At the DFT (r2SCAN) level, tetragonal VBa3O5 (I4/mcm, no. 140) shows a max. atomic spin moment ms of 0.698 μB.

At the MACE-MPA-0 (machine-learned potential) level, tetragonal BaFe2As2 (I4/mmm) (-0.75% biaxial strain in the (110) plane) shows a strain energy Es of 1.013 meV per atom and an average in-plane stress (tensile positive) of -1.109 GPa.

According to PBE+D3(BJ), monoclinic indium(II) sulfide (C2/m, no. 12) has a volume per atom of 22.9 Å³/atom. In the lab, InS (Pnnm) shows a volume of 23.29 Å³/atom (diffraction).

According to rSCAN, trigonal MoWN2 (P-3m1, no. 164) (under uniaxial strain of -1.5% in the [0001] direction) has a calculated Eg of 0.00 eV.

According to DFT (LDA), Al3As2Sb (Imm2) has a volume per atom of 24.2 Å³/atom.

At the DFT (PBEsol) level, LaNdCrO4 (I4mm) shows a net spin moment of 1.00 μ_B/atom.

According to GW (G0W0@PBE), rock-salt BaSe (Fm-3m) has a calculated minimum direct energy gap of 3.462 eV. As measured, it has a smallest direct gap of 3.66 eV (NaCl structure, 2 K, at X).

At the MACE-MPA-0 (machine-learned potential) level, trigonal Zn5CuO6 (P3m1, no. 156) shows an elastic stiffness constant C44 of 28.09 GPa.

At the hybrid DFT (HSE06) level, indium monoantimonide (remark: doubtful: the gap is so narrow that the bands may be crossed or inverted) shows a calculated Eg of 0.10 eV. As measured, InSb (F-43m) has a band gap of 0.17 eV (sphalerite, 300 K, direct).

According to DFT (PBEsol), RbBe2BO3F2 (R32) (-2% uniaxial strain along [0001]) has a volume per atom of 12.4 Å³/atom. Experiment gives unstrained RbBe2BO3F2 (R32) a volume of 12.53 Å³/atom (293 K, diffraction).

According to rSCAN, cubic RuSi2 (Fm-3m, no. 225) (remark: without LO-TO splitting) has a maximum zone-center phonon frequency (no LO-TO splitting) of 261 cm⁻¹.

At the MACE-MPA-0+D3(BJ) (machine-learned potential) level, trigonal GaInSeTe (P-3m1, no. 164) (+1% biaxial strain parallel to (0001)) (remark: without LO-TO splitting) shows a maximum zone-center phonon frequency (no LO-TO splitting) of 247 cm⁻¹.

At the DFT (PBE) level, trigonal Cd2SeTe (P3m1, no. 156) (+0.8% biaxial strain parallel to (0001)) shows an a-axis length of 4.568 Å, a c-axis length of 7.372 Å, a D_calc of 5.377 g/cm3, a mean nearest-neighbour distance of 2.741 Å, a shortest Te–neighbor distance in the first coordination shell of 2.833 Å and a maximum first-shell Te–neighbour separation r_max of 2.871 Å.

According to optB88-vdW, trigonal Ge2VSbSe5 (P3m1, no. 156) has a D(EF) of 0.335 states/eV per atom, a DOS spin polarization near EF of 99.78 % and a max. atomic spin moment ms of 2.033 μB.

According to DFT (PBEsol), rhombohedral Mg4PbSeTe4 (R3m, no. 160) has an electron effective mass of 0.66 m₀.

According to rVV10, CdSnTe2 (P-6m2) has a formation energy from the elements of -0.13 eV per atom.